Calculated properties

Compound	Space group	Method	Result	experiment
ZrTi4O10	P-3m1	r²SCAN-L	computed smallest direct gap 2.630 eV	Ti0.8Zr0.2O2 (I41/amd): band gap 3.29 eV (nanostructure, UV/vis spectroscopy)
Sr2CdO2I2	C2/m	DFT (PBEsol)	bulk modulus 36 GPa	-